At the DFT-PBEsol level, the Si₃C (11-20) surface (space group P3m1, No. 156) (3.4 Å slab) (remark: doubtful: the gap is so narrow that the bands may be crossed or inverted) shows a calculated energy band gap of 0.14 eV. According to DFT-PBEsol, CdO (space group P42/mnm) has an average volume per atom of 17.0 A^3/atom. Experimentally, CdO (Fm-3m) has a volume of 12.95 Å³/atom (diffraction). At the hybrid DFT (HSE06) level, the Ge (111) surface (H-passivated thin film, t = 13.3 Å) shows an EA of 3.88 eV. At the DFT (r2SCAN) level, C40 MoSi₂ shows an a-axis length of 4.584 Å, a unit-cell parameter c of 6.576 Å, a density ρ of 6.332 g/cm^3, a ⟨dNN⟩ of 2.555 Å and a separation of the closest pair of atoms of 2.549 Å. Experiment gives it a = 4.605 Å (CrSi2 type (C40), high-temperature) and a density of 6.32 g/cm³ (β, CrSi2 type). According to DFT-PBE, Ca₄SnPbO₈ (space group P2/m, No. 10) has a mean Pb–neighbor distance (6 nearest neighbors) of 2.226 Å and a mean Sn–neighbor distance (6 nearest neighbors) of 2.148 Å. At the SCAN level, the B1 MgS (001) surface (10.4 Å slab) shows a surface energy of 0.50 J m-2. According to DFT (r2SCAN), a neutral N monovacancy (next to 4 Ga) in ordered In₀.₂Ga₀.₈N (space group I-4, No. 82) (30-atom supercell, referenced to the pure elements) has a defect formation energy of 4.16 eV. According to DFT (LDA), AgCrSeTe (space group R3m, No. 160) has a net spin moment of 0.75 Bohr magnetons per atom. According to DFT (r2SCAN), a neutral Fe monovacancy in MgGeFe₄O₈ (space group F-43m, No. 216) (28-atom supercell) has a density of states N(E) averaged over approximately EF ± 0.4 eV of 0.263 states/eV per atom, a spin polarization P close to the Fermi level of -79.41 %, a cell spin magnetic moment of 29.96 μB and a highest spin moment of any atom of 4.060 μB. At the DFT-PBEsol level, Co₄Al₃Fe (space group Im-3m, No. 229) shows a density of states N(E) averaged over approximately EF ± 0.4 eV of 0.520 states/eV per atom, a spin polarization P close to the Fermi level of 18.21 % and a highest spin moment of any atom of 2.683 μB. At the SevenNet-0 (machine-learned potential) level, ZnCd2Sb2P4 (space group P-42m) shows an average volume per atom of 25.8 A^3/atom. According to SevenNet-l3i5 (machine-learned potential), the (10-11) surface of PtNi2 (space group P-3m1) (4.3 Å film) has a surface energy of 1.88 J m-2. At the DFT (r2SCAN) level, the (10-10) surface of NiAs-type SnCu (space group P63/mmc) (10.7 Å film) shows an electron work function of 4.48 eV. According to DFT-PBE, TaNb₂Co₃Ge₂Si (space group Amm2, No. 38) (remark: doubtful: it includes the strain energy of another functional's geometry) has an enthalpy of formation of -0.41 eV/atom. At the DFT (r2SCAN) level, a neutral Al monovacancy in In₂AlN₃ (space group Cmc2₁, No. 36) (24-atom supercell, referenced to the pure elements) (remark: doubtful: it includes the strain energy of another functional's geometry) shows a defect formation energy of 8.88 eV. At the DFT-PBE level, ordered Na₀.₅Li₀.₅Ba₀.₅Sr₀.₅H₃ (space group I-4m2, No. 119) shows an average volume per atom of 13.3 A^3/atom.